Compound  Space group  System  experimental value  Method  Remark  Average volume per atom [Å3/atom]
AlBNAs  P-6m2, No. 187  +2% [11-20] uniaxial strain  -  PBE+D3(BJ)  -  15
FeZn<sub>3</sub>C<sub>4</sub>  Immm, No. 71  under 4 GPa pressure  -  SevenNet-0 (machine-learned potential)  doubtful: it relaxed to a cell whose proportions differ from the given one's by over 8%  10
LiDy<sub>4</sub>FeCd<sub>2</sub>  R-3m, No. 166  -  -  SevenNet-l3i5 (machine-learned potential)  -  25
face-centered cubic hafnium metal  -  -  Hf (P63/mmc): volume 22.35 Å³/atom (diffraction)  r2SCAN  -  22
Zr3P2S3  P-62m  -1.5% uniaxial strain along [0001]  -  PBE  -  20
Pd2Co3  R-3m  +1.6% biaxial strain in the (001) plane  -  PET-OMat-S (machine-learned potential)  -  13
theta-CuGa2  P4/mmm  +0.5% uniaxial strain along [110]  unstrained CuGa2 (P4/mmm): volume 15.59 Å³/atom (diffraction)  LDA  -  15
CaMgV2P4  P4/mmm  -  -  PBE  -  17
InGa3N4  P3m1  -  -  revPBE+D3(BJ)  -  12
Na<sub>4</sub>CuPdF<sub>8</sub>  P-1, No. 2  -0.8% isotropic strain within the (100) plane  -  PBEsol  -  13
Cu<sub>2</sub>BiCl  R3m, No. 160  -  -  MACE-MPA-0 (machine-learned potential)  -  22
niobium monophosphide  P-6m2, No. 187  -  -  PBEsol  -  16